Calculated properties

According to DFT-r2SCAN, ZrTiN<sub>2</sub> (C2/m, #12) has an electronic density of states near the Fermi level (within about 0.4 eV) of 0.397 states/eV per atom. According to DFT-PBEsol, Hf<sub>3</sub>As<sub>2</sub> (C2/m, #12) has a mean interatomic distance between hafnium and its 8 nearest neighbouring atoms of 2.879 Å. According to DFT-PBEsol, LaCuOSe (P4/nmm) has a computed smallest direct gap of 1.445 eV. When it is measured, the band gap is 2.8 eV (direct). According to DFT-PBE, an As dopant on a Si site (As<sub>Si</sub>) in PtPdSi (F-43m, #216) (1 out of 8) has an electronic density of states near the Fermi level (within about 0.4 eV) of 0.471 states/eV per atom. At the PBE+D3(BJ) level, Mo<sub>2</sub>SSe<sub>3</sub> (P3m1, #156) shows a computed widest gap in the density of states around E<sub>F</sub> of 0.671 eV and a computed E<sub>LUMO</sub> − E<sub>HOMO</sub> of 0.671 eV. At the DFT-PBEsol level, a neutral N vacancy (site 4 of 4) in Ge3N4 (P31c) (28-atom cell) (remark: doubtful: the moment doesn't fit the electron count, so bands are partly filled on this k-mesh) shows a total spin magnetic moment of the cell of 0.552 Bohr magnetons and a maximum local spin moment of 0.027 Bohr magnetons. According to PW91, wurtzite InSb(11-20) surface (slab thickness = 9.4 Å) has an electron affinity χ of 3.58 eV. In the lab, InSb (zincblende, F-43m) shows an electron affinity of 4.6 eV (300 K). At the PW91 level, fcc Ti(001) surface (slab thickness = 12.3 Å) shows a computed bandgap of 0.00 eV. Measurements on bulk Ti (P63/mmc) find a band gap of 0 eV (a metal, no gap). At the PBE+D3 level, a 2D form of BiSb<sub>3</sub>Se<sub>3</sub>Te<sub>3</sub> (Pm, #6) (1-layer) (remark: doubtful) shows an electron affinity χ of 4.22 eV. At the DFT-PBEsol level, a S dopant on a P site (S<sub>P</sub>) in CdSnPSb (R3m, #160) (1 out of 7) (remark: doubtful) shows a substitution energy of -0.89 eV. According to DFT-PBE, the (001) surface of CoWP (Pnma) (10.1 Å film) has an E<sub>surf</sub> of 2.40 J/m². According to DFT-PBEsol, TiMoC(11-20) surface (P3m1, #156) (slab thickness = 7.5 Å) has a ⟨d<sub>NN</sub>⟩ of 2.043 Å, a slab thickness between the outermost nuclei of 5.927 Å and a shortest interatomic contact of 1.981 Å. At the AM05 level, a B dopant on a C site (B<sub>C</sub>) in Si<sub>3</sub>C (R-3m, #166) (1 out of 8) shows an electronic density of states near the Fermi level (within about 0.4 eV) of 0.134 states/eV per atom. According to MEAM (force field), Pd<sub>2</sub>Ni<sub>3</sub> (C2/m, #12) has a cell volume per atom of 12.7 Å³/atom. According to PBE+D4, Cd3ZnSeSTe2 (Cm) has an electron effective mass of 0.07 m_e. At the rSCAN level, Li<sub>2</sub>BiSbO<sub>6</sub> (R3, #146) shows a cell volume per atom of 11.8 Å³/atom.